Computed values

formula & symmetry & case & theory & remark & result & measured \\
\hline
hexagonal germanium(IV) oxide & - & selenium replacing oxygen, x_Se = 2.08% & hybrid DFT (HSE06) & - & lattice constant a 5.088 Å; lattice constant c 5.738 Å; mean distance from the doped site to its 2 nearest neighbours 2.280 Å; change in volume per atom 2.496 % & - \\
Sc$_2$WBiO$_8$ & No. 65 & neutral vacant scandium site, 24-atom host supercell & DFT (r2SCAN) & - & mean outward shift of the defect site's first shell of neighbours 0.158 Å; largest shift of a host atom 0.295 Å & - \\
PtNi5 & P4/mmm & (101) surface, 12.5 Å film & mBEEF & - & density of states within about 0.2 eV of the Fermi level 0.659 states/eV per atom; spin polarisation near the Fermi level -46.33 %; largest spin moment on one atom 1.039 μB & - \\
CrRu3 & P63/mmc & (0001) surface, 4.2 Å film & WC & - & density of states within about 0.2 eV of the Fermi level 1.148 states/eV per atom & - \\
Rb$_3$NiO$_2$ & No. 136 & - & DFT (r2SCAN) & - & magnetic moment 0.17 μB/atom & - \\
AgCuInGaSe$_4$ & No. 82 & thallium replacing indium, 1 in every 4 substituted & DFT (r2SCAN) & - & lattice constant a 5.917 Å; lattice constant c 11.37 Å; mean distance from the doped site to its 4 nearest neighbours 2.704 Å; change in volume per atom 0.624 % & - \\
Zr$_2$TiPtSi$_4$ & No. 6 & neutral vacant zirconium site (15-fold site), supercell size: 32 atoms, reference: pure elements & SevenNet-l3i5 (machine-learned potential) & - & formation energy 3.22 eV & - \\
(110) Ba$_2$FeBiO$_6$ surface & No. 225 & d$_{slab}$ = 5.8 Å & hybrid DFT (HSE06) & not the ground state & largest spin moment on one atom 2.479 μB & - \\
Zr$_6$AuAg & No. 139 & - & DFT (r2SCAN) & - & volume 21.6 Å³/atom & - \\
Ba$_7$Bi$_3$O$_2$ & No. 139 & tungsten replacing bismuth (9-fold site), 1 in every 6 substituted & hybrid DFT (HSE06) & doubtful: it includes the strain energy of another functional's geometry & substitution energy 8.09 eV & - \\
MgSnN$_2$ (magnesium tin nitride) & No. 33 & - & DFT-LDA & - & theoretical band gap 1.30 eV & MgSnN2 (alloy, Fm-3m): band gap = 2.3 eV \\
HfRu3C & Pm-3m & Ta substituting for Hf, 1 in 8 & DFT (r2SCAN) & - & density of states within about 0.4 eV of the Fermi level 0.300 states/eV per atom & - \\
Fe$_3$CoNi$_8$ & No. 65 & neutral vacant iron site (next to 1 Co and 11 Ni), 24-atom host supercell & DFT (PBEsol) & - & net spin moment of the cell 26.73 μB; largest spin moment on one atom 2.740 μB & - \\
AgCuGa$_2$TeSe$_3$ & No. 1 & - & SevenNet-0 (machine-learned potential) & - & transverse speed of sound in a polycrystal 1.614 km/s; elastic Debye temperature 183.7 K & - \\
MgZrRhAl & No. 216 & - & DFT (r2SCAN) & - & lattice constant a 6.430 Å & - \\
IrSn$_4$ & No. 125 & - & PET-OMAD-S (machine-learned potential) & - & volume 22.6 Å³/atom & IrSn4 (I41/acd): volume = 22.66 Å³/atom (diffraction) \\
La$_2$Au$_2$CuPt$_3$ & No. 8 & - & DFT (PBEsol) & - & density of states within about 0.4 eV of the Fermi level 0.426 states/eV per atom; energy of mixing from LaAuCu2 and LaAuPt2 in the Cmcm structure -54.47 meV/atom & - \\
LaPdSi & No. 194 & - & r²SCAN+rVV10+SOC & - & formation energy -0.97 eV/atom & - \\
B20 cobalt monosilicide & - & niobium replacing cobalt, 1 in every 16 substituted & DFT (PBEsol) & - & theoretical gap between filled and empty levels 0.000 eV & - \\
AgBiSnS$_4$ & No. 74 & titanium replacing tin, 1 in every 4 substituted & GW (G₀W₀@r²SCAN) & - & theoretical widest gap near the Fermi level 0.714 eV; theoretical gap between filled and empty levels 0.714 eV & - \\
WMoSe3Te & P-6m2 & - & hybrid DFT (HSE06) & - & theoretical widest gap near the Fermi level 0.845 eV; theoretical gap between filled and empty levels 0.845 eV & - \\
TiMoCo$_6$ & No. 123 & aluminum replacing cobalt (next to 8 Co, 2 Mo and 2 Ti), 1 in every 24 substituted & DFT (r2SCAN) & - & density of states within about 0.4 eV of the Fermi level 0.790 states/eV per atom & - \\
Hf$_3$Ti$_7$Ga$_3$Sb$_3$ & No. 189 & germanium replacing antimony, 1 in every 6 substituted & PBEsol+DMFT & - & largest lasting moment of a d shell in the paramagnet 0.204 μB; largest instantaneous moment of a d shell 1.657 μB & - \\
(110) TaIrGe surface & No. 216 & d$_{slab}$ = 6.3 Å & r²SCAN+D3(BJ) & - & theoretical band gap 0.00 eV & bulk TaIrGe (cubic half-Heusler (LiAlSi-type), F-43m): band gap = 1.64 eV (ceramic, 300 K, UV-vis diffuse reflectance) \\
(001) ZrVGe surface & No. 139 & d$_{slab}$ = 14.4 Å & DFT (r2SCAN) & - & density of states within about 0.2 eV of the Fermi level 0.561 states/eV per atom & - \\
TiMn2Pt & P4/mmm & - & r²SCAN+rVV10 & - & density of states within about 0.4 eV of the Fermi level 0.910 states/eV per atom; largest spin moment on one atom 3.774 μB & - \\
BaLuAuTe$_3$ & No. 63 & - & DFT (PBEsol) & - & bulk modulus 43 GPa & - \\
Ti2NbZn & I4/mmm & - & DFT (PBEsol) & - & density of states within about 0.4 eV of the Fermi level 1.027 states/eV per atom & - \\
popovite (Cu$_5$As$_2$O$_{10}$) & - & neutral vacant copper site (site 3 of 3), 34-atom host supercell & DFT (PBEsol) & doubtful: the moment doesn't fit the electron count, so bands are partly filled on this k-mesh & density of states within about 0.4 eV of the Fermi level 0.386 states/eV per atom; spin polarisation near the Fermi level -1.26 %; net spin moment of the cell 2.861 μB; largest spin moment on one atom 0.528 μB & - \\
Zn$_2$SnGeAs$_4$ & No. 82 & - & DFT (PBEsol) & - & volume 23.8 Å³/atom & - \\
(10$\bar{1}$0) La$_3$Pd$_2$CuAl$_3$ surface & No. 189 & d$_{slab}$ = 12.5 Å & hybrid DFT (HSE06) & - & density of states within about 0.2 eV of the Fermi level 0.545 states/eV per atom & - \\
MgLa2Y & C2/m & (100) surface, 5.2 Å film & DFT (PBEsol) & - & work function 3.13 eV & - \\